[HISS] FeGe2 (P42/mnm): calculated smallest direct gap = 1.518 eV, hole mass (harmonic mean over directions) = 0.201 m_e
[MVS] tetragonal Mn7CuN2 (P4/mmm, No. 123): net magnetic moment = 2.51 μB per atom
[DFT (r2SCAN)] orthorhombic YbFeIn2 (Cmcm, No. 63): largest spin moment on one atom = 2.769 μB
[MACE-MPA-0 (machine-learned potential)] orthorhombic Fe4Ni3Pt2 (Imm2, No. 44): lowest optical phonon at the zone centre (negative if imaginary) = 104.5 cm⁻¹
[DFT (PBEsol)] hexagonal Ni3O (P6_322, No. 182), at the lattice parameters of Ni3N: elastic constant C44 = 50.89 GPa, largest spin moment on one atom = 0.207 μB
[BEEF-vdW] Zn6S2Te3Se (P1), at 4 GPa: hole mass (harmonic mean over directions) = 0.297 m_e
[DFT (r2SCAN)] ScGaV2O8 (P-1): density = 4.667 g/cm³, mean distance to the nearest neighbour = 1.812 Å, lattice constant a = 4.624 Å, lattice constant b = 5.481 Å, lattice constant c = 9.728 Å, mean distance from the Sc site to its 6 nearest neighbours = 2.152 Å
[DFT (PBEsol)] hexagonal Hf4InC2As (P-6m2, No. 187): volume = 16.3 Å³ per atom
[DFT (PBEsol)] trigonal CrVZrN3 (P3m1, No. 156): density of states within about 0.2 eV of the Fermi level = 0.475 states/eV per atom, spin polarisation near the Fermi level = -3.18 %, largest spin moment on one atom = 2.047 μB
[DFT (r2SCAN)] tetragonal BaMn2Ge2 (I4/mmm, No. 139): net magnetic moment = 1.16 μB per atom
[DFT (r2SCAN)] C40 vanadium disilicide, +2% axial strain in the [0001] direction: mean transverse strain = -0.327 %
[DFT (PBEsol)] cubic MgCoIrSn (F-43m, No. 216), -3% biaxial strain parallel to (110): density of states within about 0.2 eV of the Fermi level = 0.440 states/eV per atom, mean Fermi velocity = 3.971 10⁵ m/s, spin polarisation near the Fermi level = 33.28 %, largest spin moment on one atom = 0.313 μB, energy relative to the unstrained cell = 27.49 meV/atom, mean in-plane stress, positive in tension = -10.71 GPa
[HSE06+D3(BJ)] monoclinic C28H18N2O2 (P2_1/c, No. 14), at 4.5 GPa: calculated band gap = 0.65 eV [expt.: C28H18N2O2 (P21/c): optical gap = 1.7 eV (film, UV-vis absorption edge)]
[hybrid DFT (HSE06)] orthorhombic PbHg3SeTe3 (Pmm2, No. 25): volume = 36.6 Å³ per atom
[HSE06@PBE] wurtzite germanium carbide, -2.25% biaxial strain parallel to (0001): calculated smallest direct gap = 4.704 eV
[DFT (r2SCAN)] Mg2Ni2Si3 (C2/m), at 2 GPa: volume = 13.7 Å³ per atom
[HSE12s] tetragonal Sc3Cu2Hg (P4/mmm, No. 123): volume = 18.9 Å³ per atom
[DFT (r2SCAN)] tetragonal Ni4Te3SO4 (I4mm, No. 107), spin polarisation off (remark: doubtful: it includes the strain energy of another functional's geometry): energy relative to the ferromagnetic start = 171.2 meV per Ni atom
[DFT (r2SCAN)] cubic perovskite barium bismuthate, at 2 GPa: lattice constant a = 4.351 Å, density = 7.947 g/cm³, mean distance to the nearest neighbour = 2.356 Å [expt.: BaBiO3 (orthorhombic) at ambient pressure: density = 7.88 g/cm³]
[DFT (PBEsol)] tetragonal NbO2 (niobium dioxide) (I4_1/amd, No. 141): density of states within about 0.2 eV of the Fermi level = 0.248 states/eV per atom, shear modulus (Hill average) = 103.4 GPa, Young's modulus (Hill average) = 264.7 GPa, energy relative to the I41/a structure = 19.05 meV/atom, Poisson's ratio (Hill average) = 0.280, longitudinal speed of sound in a polycrystal = 7.547 km/s [expt.: NbO2 (tetragonal, I41/a): shear modulus = 97.19 GPa (296 K, Hill average from single-crystal constants, ultrasonic pulse), Poisson's ratio = 0.318 (298 K, Hill average from single-crystal constants, ultrasonic pulse), longitudinal speed of sound = 7.832 km/s (296 K, Hill average from single-crystal constants, ultrasonic pulse)]
[DFT (r2SCAN)] HfO2 (P42/nmc), +1.5% shear strain between [001] and [110]: energy relative to the unstrained cell = 0.174 meV/atom, shear stress = 0.325 GPa
[WC] hexagonal Sc4AuHgC2 (P-6m2, No. 187) (remark: doubtful: it includes the strain energy of another functional's geometry): formation energy = -0.61 eV per atom
[DFT (PBEsol)] monoclinic Hf2TiSiO8 (P2/m, No. 10): volume = 10.7 Å³ per atom
[r²SCAN+D3(BJ)] monoclinic AsCl5 (arsenic pentachloride) (C2/m, No. 12), at 1.5 GPa: volume = 24.1 Å³ per atom